1. BaSe3 (Cmcm), (001) surface, 14.6 Å film: DFT-HSE06 valence band maximum below the vacuum level 4.9 eV
2. IrRh2Ni5 (I4/mmm): MACE-MPA-0 (machine-learned potential) enthalpy of formation 0.0 eV atom⁻¹
3. Mg2Cd3S5 (I-4m2), (100) surface, 6.1 Å film: SOGGA (remark: doubtful: it includes the strain energy of another functional's geometry) surface energy γ 0.5 J/m2
4. alpha-WB (I41/amd): SG4 (remark: doubtful: it includes the strain energy of another functional's geometry) enthalpy of formation -0.5 eV atom⁻¹ [experiment: formation enthalpy -17 kcal/mol (298 K)]
5. Y3PtPd2Sn3 (P-62m): PET-MAD-S 1.6 (machine-learned potential) volume per atom 22 Å³ per atom
6. Mn2Fe3Co2, (110) slab, approximately 11 Å thick, indexed in the ordered unit cell, with Ni on the outermost Co sites: DFT-r2SCAN total magnetic moment per atom 2.6 μ_B/atom
7. Cs5HBr4 (I4/mmm), (110) surface, 10.7 Å film: DFT-HSE06 CBM depth below vacuum 0.9 eV
8. Ag3AuIn8 (P422): DFT (LDA) (remark: doubtful) N(E) within ~0.4 eV of E_F 0.339 states/eV per atom
9. La3Pt2CuIn3 (P31m): DFT-HSE06 N(E) within ~0.4 eV of E_F 0.436 states/eV per atom
10. ZrTiZnGa (I-4m2), Nb_{Zr}, 1 of 8 replaced: SG4 (remark: doubtful: it includes the strain energy of another functional's geometry) ΔE_sub 0.4 eV
11. Zr2Ti2Fe2As3 (Amm2): DFT-r2SCAN enthalpy of formation -0.7 eV atom⁻¹
12. TaIrZn2(110) surface (F-43m), 13.1-Å-thick slab: DFT-PBEsol (remark: doubtful: the cells may differ in a second way, such as a distortion that only some of them made, so their differences needn't come from the stated change) surface energy γ 2.1 J/m2
13. Fe6Ga2Al (C2/m), neutral Al-on-Fe antisite (next to 1 Al, 9 Fe and 4 Ga), 27-atom cell: HISS (remark: doubtful: the cells may be in different spin or electronic states, so their differences needn't come from the stated change) N(E) within ~0.4 eV of E_F 0.197 states/eV per atom, spin polarisation in the vicinity of the Fermi level -0.12 %, total spin magnetic moment of the cell 45.47 μB, largest single-site spin moment (m_max) 2.946 μB
14. BaSr2Cu (R3m), Ca_{Sr} (site 2 of 2), 1 of 14 replaced: DFT-r2SCAN a-axis length 4.444 Å, lattice constant c 32.56 Å, average distance from the impurity site to the 3 nearest atoms 2.963 Å, relative variation of the volume per atom -1.234 %
15. CuGe2As3 (Imm2): DFT-r2SCAN computed E_g 0.0 eV
16. double perovskite lanthanum zinc titanate(010) surface, 11.2-Å-thick slab: HSE12s computed E_g 5.0 eV [experiment: bulk La2ZnTiO6 (P21/c): band gap 3.9 eV (powder, diffuse reflectance)]
17. Hf2CuZn6(10-10) surface (P-3m1), 9.2-Å-thick slab: DFT-PBEsol surface energy γ 1.6 J/m2
18. Hf2MoTi2S5Se5 (Cm): DFT-HSE06 total magnetic moment per atom 0.1 μ_B/atom
19. Ta3WMo4 (P4/mmm), V_{Ta}⁰ (site 1 of 2), 32-atom cell, μ_i = μ_i(pure element): DFT-r2SCAN formation energy E_f 5.1 eV
20. SrMg2Ag4 (I4/mmm): HISS (remark: doubtful) N(E) within ~0.2 eV of E_F 0.287 states/eV per atom
21. BaAg3In4 (P4/mmm), V_{Ag}⁰ (5-fold site), 32 atoms/cell: DFT-PBEsol N(E) within ~0.4 eV of E_F 0.429 states/eV per atom
22. Ga4Se3S (C2/m), two-dimensional crystal, 3L: r²SCAN-L orientationally averaged effective hole mass (harmonic average) 5.530 m₀
23. Ba2Mg4In3Ga (C222), Zn_{In} (4-fold site), 1 of 9 replaced: PET-OMat-S (machine-learned potential) ΔE_sub 0.4 eV
24. tetragonal Sr2CoMoO6, La_{Sr}, 1 of 6 replaced: DFT-r2SCAN (remark: not the ground state) ΔE_sub -1.4 eV
25. Sc2SiO5 (I41/amd), neutral Si vacancy, 32-atom cell: DFT-r2SCAN total spin magnetic moment of the cell 4 μB, largest single-site spin moment (m_max) 0.735 μB
26. La5Ru3Ga2 (I213), Zn_{Ga}, 1 of 8 replaced: DFT-PBEsol (remark: doubtful: the moment doesn't fit the electron count, so bands are partly filled on this k-mesh) total spin magnetic moment of the cell 0.783 μB, largest single-site spin moment (m_max) 0.016 μB
27. HfTiPt2Se8 (C2), two-dimensional crystal, layer number N = 1: TASK computed E_g 1.2 eV
28. Sr5TeSe4 (I4/mmm): r²SCANh computed E_g 2.9 eV
29. ScTi5N6 (C2/m): HSEsol N(E) within ~0.4 eV of E_F 0.302 states/eV per atom
30. cesium tetrachloromanganate(II) (C2/m), Cu_{Mn}, 1 of 4 replaced: optB88-vdW computed max. energy gap near E_F 1.354 eV, computed energy separation between the highest filled and lowest empty states 0.000 eV
31. K2TaNbO6 (I4mm): DFT-PBEsol computed E_g 1.8 eV [experiment: KTa0.5Nb0.5O3 (alloy): band gap 3.6 eV]
32. CaBi2RuO6 (R3), V_{Bi}⁰ (site 1 of 2), 30 atoms/cell: DFT-PBEsol N(E) within ~0.4 eV of E_F 0.286 states/eV per atom, spin polarisation in the vicinity of the Fermi level 0.52 %, total spin magnetic moment of the cell 8.291 μB, largest single-site spin moment (m_max) 1.524 μB